compound  space group  system  expt.  functional  remark  result
Ho(TeO3)Cl  Pnma  -  -  HSE06 hybrid DFT  4f levels left out  calculated bandgap 5.16 eV
Sn₂GeSi  I4̄2d, No. 122  -  -  HSEsol  -  V/N 27.2 Å3/atom
Hf₂S₃ (101̄) surface  C2/m, No. 12  -  -  r2SCAN meta-GGA  -  work function Φ 3.89 eV
rutile-type FeF₂  -  -  ordered moment 3.93 μB (rutile, single crystal, for Fe, high-energy nonresonant magnetic x-ray diffraction); FeF2 (amorphous): saturation moment per atom 1.3 μB (film, approximate; saturated at high field, below 21 K, magnetization)  r2SCAN meta-GGA  -  largest local moment 3.39 μB; saturation magnetisation μ_0M_s 0.00 T; FM stabilisation energy against the most favourable competing order -34.1 meV per magnetic atom
La₃Nb₂N₆  I4/mmm, No. 139  -  -  r2SCAN meta-GGA  -  crystal density 6.81 g/cm^3; formation energy ΔE_cp relative to the most competing phases -207 meV/atom; crystal binding energy relative to isolated atoms 6.41 eV per atom; density of states at the Fermi level 0.17 per eV per atom
L12 Cu₃Al  -  oxygen interstitial (Oᵢ)  -  r2SCAN meta-GGA  -  binding energy E_b of one inserted O atom 1.17 eV; change in cell volume induced by one extra oxygen atom 10.6 Å^3; net cell magnetic moment change ΔM for one added O atom 0.00 μB
Na₂CdSn (0001) surface  P6₃/mmc, No. 194  -  -  RPBE  on (0001), next to Cd, Na and Sn  DFT-RPBE N₂ dissociation barrier relative to the adsorbed molecule 4.83 eV; E_a(N₂(g) dissociative adsorption, RPBE) 4.74 eV; E_ads(dissociated N₂, adjacent fragments, RPBE) 3.26 eV; N₂ dissociation TS energy (RPBE) 4.74 eV
Bi₄CrSi₅O₁₈  Pm, No. 6  -  -  HSE06 hybrid DFT  the magnetic order is undecided  largest local moment 1.51 μB; saturation magnetisation μ_0M_s 0.06 T; FM stabilisation energy against the most favourable competing order 0.0 meV per magnetic atom
CsHg₂  Imma, No. 74  -  -  r²SCAN+rVV10  -  ΔH_f -0.28 eV per atom
Co₂Ni  Pnma, No. 62  -  -  r2SCAN meta-GGA  -  ΔH_f 0.00 eV per atom
1T-Gd2CCl2  P-3m1  -  band gap 0.39 eV (layered trigonal MXene-type, powder, UV-vis-NIR diffuse reflectance)  HSE06 hybrid DFT  -  calculated bandgap 1.45 eV
Sr₃Ga₂  C2/m, No. 12  -  -  r²SCAN+rVV10  -  crystal density 3.85 g/cm^3; formation energy ΔE_cp relative to the most competing phases 44 meV/atom; crystal binding energy relative to isolated atoms 2.75 eV per atom; density of states at the Fermi level 0.73 per eV per atom
LuGaO₃  P6₃cm, No. 185  -  -  PBE0  -  E_g (PBE0) 5.34 eV
Sr(SCN)2  C2/c  -  -  r2SCAN meta-GGA  -  ΔH_f -0.56 eV per atom
Ba₂GeAs₂  P2₁/c, No. 14  -  -  DD-r²SCANH with spin-orbit coupling  -  calculated bandgap 1.02 eV
L12 FePd₃  -  -  -  r2SCAN meta-GGA  -  V/N 14.4 Å3/atom
Ca3PdP2  Pnma  -  -  r2SCAN meta-GGA  -  net spin moment 0.00 μB per atom
CeRh₃B₂ (112̄1) surface  P6/mmm, No. 191  -  -  r2SCAN meta-GGA  -  surface energy σ 1.85 J m-2
Sc8Te  I4/mmm  -  -  r²SCAN+rVV10  -  largest local moment 0.30 μB; saturation magnetisation μ_0M_s 0.01 T; spin polarization ratio at the Fermi energy (absolute value) 13 %
InOsO₄ (111̄) surface  P2₁/c, No. 14  -  -  r2SCAN meta-GGA  -  surface energy σ 1.12 J m-2
V₃W₄Mo₄ (401̄) surface  C2/m, No. 12  -  -  r2SCAN meta-GGA  -  work function Φ 4.21 eV
ZrMoN₂  R3̄m, No. 166  -  -  HSE06 hybrid DFT  -  calculated bandgap 0.00 eV
Mo4FeB3  I4/mcm  (001) surface  -  r2SCAN meta-GGA  -  work function Φ 4.73 eV
La₃HgO (101) surface  Imma, No. 74  -  -  r²SCAN+rVV10  -  surface energy σ 1.05 J m-2